Calculated properties

HSE12s run on Fe₂Ni₂Al [R3̄m, rhombohedral] (remark: doubtful) finished: volume = 12.4 Å³/atom
r²SCAN run on TiNbWAl [P4mm], at 2.5 GPa finished: volume = 16.2 Å³/atom
optB88-vdW run on Lu₄CS₂ [Cmmm, orthorhombic] finished: density of states within about 0.2 eV of the Fermi level = 0.424 states/eV per atom
PET-MAD-S 1.6 (machine-learned potential) run on ZnSnSSe [R-3m] (remark: without LO-TO splitting) finished: highest zone-center phonon frequency = 259 cm-1
DD-r2SCANH run on chalcopyrite ZnGeAs2 [I-42d], -3% uniaxial strain along [100] finished: theoretical band gap = 0.87 eV; vs observed: unstrained ZnGeAs2 (I-42d): band gap = 1.16 eV (thermal gap, extrapolated to 0 K, conductivity)
AM05 run on Ba₄Hf₃PbO₁₂ [P4/mmm, tetragonal] finished: hole mass (harmonic mean over directions) = 0.623 m_e
GGA-PBEsol run on GaAlN2 [P4/mmm], +3% uniaxial strain along [100] finished: theoretical smallest direct gap = 1.622 eV
PET-MAD-S 1.6 (machine-learned potential) run on PbO₂ (lead dioxide) [I4₁/amd, tetragonal], biaxially strained by -3% in the (100) plane (remark: without LO-TO splitting) finished: highest zone-center phonon frequency = 711 cm-1; vs observed: unstrained PbO2 (P42/mnm): highest zone-centre phonon = 653 cm⁻¹ (Raman)
r²SCAN run on CsSnSb [R3m, rhombohedral], using the RbSnSb cell parameters finished: mean distance to the nearest neighbour = 3.197 Å, mean distance from the Cs site to its 14 nearest neighbours = 4.113 Å
HISS run on Ti5Ir [Cmmm] (remark: without LO-TO splitting) finished: highest zone-center phonon frequency = 280 cm-1
HSE run on BaCdO₂ [P3₁21, trigonal] finished: theoretical band gap = 3.01 eV
HISS run on CdHg₃STe₃ [Amm2, orthorhombic], biaxially strained by +0.8% in the (001) plane (remark: doubtful: the k-mesh, or the interpolation on it, may be too coarse) finished: energy relative to the unstrained cell = 0.818 meV/atom, mean in-plane stress, positive in tension = 0.518 GPa
HSE run on Ti₂CoAl₃ [P4/mmm, tetragonal] finished: density of states within about 0.4 eV of the Fermi level = 0.466 states/eV per atom
vdW-DF-cx run on ZnN₆ [C2, monoclinic] finished: theoretical band gap = 3.61 eV
MACE-MPA-0 (machine-learned potential) run on BiSbGeO₅ [Cm, monoclinic] finished: transverse speed of sound in a polycrystal = 2.233 km/s, elastic Debye temperature = 296.1 K
LAK run on W6SiAs [Pm-3], on the lattice of V6SiAs finished: density of states within about 0.2 eV of the Fermi level = 0.387 states/eV per atom
HSE run on TiTaNbC₃ [Imm2, orthorhombic] finished: theoretical band gap = 0.00 eV
MACE-MPA-0 (machine-learned potential) run on ordered Ge₀.₇Si₀.₃ [R3m, rhombohedral], biaxially strained by +2.4% in the (112̄0) plane (remark: without LO-TO splitting) finished: highest zone-center phonon frequency = 359 cm-1
PET-MAD-S 1.6 (machine-learned potential) run on Zn₂GeSiSbP₃ [P1, triclinic] finished: lowest optical phonon at the zone centre (negative if imaginary) = 83.42 cm⁻¹
HSE run on Ag₂Zn₂In₂Te₃Se₃ [P1, triclinic] finished: theoretical band gap = 0.76 eV
r²SCAN run on CsAlTe₂ [Ama2, orthorhombic] finished: lattice constant a = 6.690 Å, lattice constant b = 14.11 Å, lattice constant c = 7.860 Å, density = 3.717 g/cm³, mean distance to the nearest neighbour = 2.933 Å
r²SCAN run on α-germanium nitride finished: density = 5.242 g/cm³, mean distance to the nearest neighbour = 1.832 Å, lattice constant a = 8.215 Å, lattice constant c = 5.940 Å, mean distance from Ge to its 4 nearest neighbours = 1.839 Å; vs observed: density = 5.25 g/cm³ (α), a = 8.196, c = 5.93 Å (α)
LDA run on SrCd₂O₃ [Immm, orthorhombic] (remark: doubtful: the gap is so narrow that the bands may be crossed or inverted) finished: theoretical band gap = 0.06 eV
SCAN0 run on SiSn [Pmma], +3.6% biaxial strain in the (001) plane, other dimensions held finished: theoretical band gap = 0.25 eV